{"compound": "GeO12Si4Sn", "space_group": "C2", "method": "PBE+D3", "formation energy per atom [eV per atom]": -2.3}
{"compound": "B32 CdLi(111) slab", "system": "d_slab = 7.6 Å", "method": "LDA (VWN)", "remark": "doubtful: it includes the strain energy of another functional's geometry", "surface energy per unit area [J/m^2]": 1.3}
{"compound": "Bi3SbTe6", "space_group": "P1", "system": "P-for-Te substitution (PTe) (site 1 of 6), substitution level 1/18", "method": "PBE+D3(BJ)", "remark": "doubtful", "ΔE_sub [eV]": 1.2}
{"compound": "Cd2PbS5Sn2", "space_group": "I4/mmm", "method": "DFT (PBE)", "formation energy per atom [eV per atom]": -0.5}
{"compound": "lithium hexafluorophosphate", "space_group": "R-3", "system": "As-for-P substitution (AsP), (0001) biaxial strain ε∥ = +3% (ordered-cell indexing), 1 of 4 sublattice sites", "method": "HSE06@PBE", "calculated largest energy gap near the Fermi level [eV]": 7.602, "calculated HOMO-LUMO energy gap ΔEHL [eV]": 7.602}
{"compound": "AsGaInP", "space_group": "Cm", "method": "DFT (PBE)", "cell length a [Å]": 15.32, "b [Å]": 4.107, "unit-cell parameter c [Å]": 7.171}
{"compound": "fcc iron", "space_group": "Fm-3m", "method": "MACE-MPA-0 (machine-learned potential)", "remark": "not the ground state", "mean atomic volume [Å^3/atom]": 10, "measured": "volume = 11.89 Å³/atom (diffraction)"}
{"compound": "InPbTe2(110) slab", "space_group": "P4/mmm", "system": "d_slab = 6.3 Å", "method": "DFT-LDA", "workfunction [eV]": 4.5}
{"compound": "niobium carbide(110) slab", "space_group": "F-43m", "system": "d_slab = 6.8 Å", "method": "DFT-LDA", "remark": "doubtful: it includes the strain energy of another functional's geometry", "surface energy per unit area [J/m^2]": 2.3, "measured": "NbC (Fm-3m): mean surface energy = 2.35 J/m²"}
{"compound": "N2TiZr(010) slab", "space_group": "C2/m", "system": "d_slab = 4.7 Å", "method": "DFT (PBEsol)", "density of states within about 0.2 eV of the Fermi energy [states/eV per atom]": 0.515}
{"compound": "HfSiC2", "space_group": "Cmc21", "system": "neutral Si vacancy, under +1.5% of biaxial strain in the (10-10) plane (on the ordered crystal's own axes), 32-atom cell, from the pure elements", "method": "SevenNet-l3i5+D3(BJ) (machine-learned potential)", "remark": "doubtful: the cells may differ in a second way, such as a distortion that only some of them made, so their differences needn't come from the stated change", "defect formation energy [eV]": 3.1}
{"compound": "SSe2Zn3", "space_group": "Cmc2_1", "method": "DFT-LDA", "remark": "doubtful: it includes the strain energy of another functional's geometry", "formation energy per atom [eV per atom]": -0.7}
{"compound": "CsSi", "space_group": "Cmcm", "system": "(001) surface, 5.8 Å film", "method": "DFT (PBEsol)", "workfunction [eV]": 2.6}
{"compound": "lithium chloride", "system": "(10-10) slab, t ≈ 14 Å, outermost Cl atoms replaced with F", "method": "revPBE+D3(BJ)", "E_vac − E_VBM [eV]": 6.7}
{"compound": "Pt2S2SbSe5Sn2", "space_group": "Cm", "system": "near configuration", "method": "PET-MAD-S 1.6 (machine-learned potential)", "remark": "doubtful: it includes the strain energy of another functional's geometry", "binding energy Eb of the defect pair (negative for attraction) [eV]": -0.229}
{"compound": "vacancy-ordered double perovskite cesium tin(IV) iodide", "method": "DFT (PBEsol)", "mean atomic volume [Å^3/atom]": 43, "measured": "volume = 43.67 Å³/atom (293 K, diffraction)"}
{"compound": "Ga2PSb", "space_group": "R3m", "system": "(11-20) surface, 4.1 Å film", "method": "PBE+D4", "electron affinity [eV]": 3.8}
{"compound": "α-aluminum(111) slab", "system": "d_slab = 9.3 Å", "method": "DFT (PBE)", "density of states within about 0.2 eV of the Fermi energy [states/eV per atom]": 0.486}
{"compound": "Al2BIn3N6", "space_group": "P31m", "method": "PET-OMAD-S (machine-learned potential)", "polycrystalline shear modulus in the Voigt-Reuss-Hill approximation [GPa]": 77.14, "aggregate Young's modulus Y (VRH) [GPa]": 200.8, "largest normal-mode wavenumber at the simulation cell's Brillouin-zone center [cm-1]": 911.2, "Voigt-Reuss-Hill Poisson ratio ν_VRH": 0.302, "longitudinal wave velocity of the polycrystalline aggregate [km/s]": 6.906, "aggregate shear-wave velocity VS [km/s]": 3.679}
{"compound": "CeNa2Se4Y(010) slab", "space_group": "C2/m", "system": "d_slab = 4.2 Å", "method": "r2SCAN meta-GGA", "E_vac − E_VBM [eV]": 4.0}
{"compound": "HfSe4V", "space_group": "P2/m", "system": "2D sheet, 2-layer stack", "method": "PBE+D3(BJ)", "magnetization M [μ_B/atom]": 0.2}
{"compound": "AlLaO6ScY", "space_group": "R3", "system": "Ba-for-La substitution (BaLa), substitution level 1/4", "method": "DFT (PBE)", "ΔE_sub [eV]": 4.1}
{"compound": "Al6As2PSb3", "space_group": "P31m", "method": "PBE+D3(BJ)", "formation energy per atom [eV per atom]": -0.2}
{"compound": "C4Si3Ti", "space_group": "P3m1", "system": "N-for-C substitution (NC) (site 4 of 4), substitution level 1/16", "method": "DFT-LDA", "cell length a [Å]": 3.102, "unit-cell parameter c [Å]": 10.32, "doped-site bond distance d_avg, averaged over the 4 nearest neighbours [Å]": 1.942, "change in average atomic volume [%]": -0.514}